Experiment gives CrCoO4 (Cmcm) a volume of 11.92 Å³/atom (diffraction).
Q: What does DFT-r2SCAN give for CrCoO4 (Cmcm)?
A: The volume is 11.6 Å³ per atom.

Experiment gives PdTa2S6 (C2/m) a volume of 19.25 Å³/atom (diffraction).
Task: estimate the rev-vdW-DF2 result for PdTa2S6 (C2/m).
Answer: volume 19.4 Å³ per atom

As measured, NaF (Fm-3m) has a volume of 12.49 Å³/atom (341 K, diffraction).
Task: estimate the DFT-r2SCAN result for NaF (Cmmm).
Answer: volume 12.7 Å³ per atom

Measurements on AgNiO2 (R-3m) find a volume of 11.45 Å³/atom (diffraction).
Task: estimate the DFT-PBE result for 3R-AgNiO2 (R-3m).
Answer: volume 11.7 Å³ per atom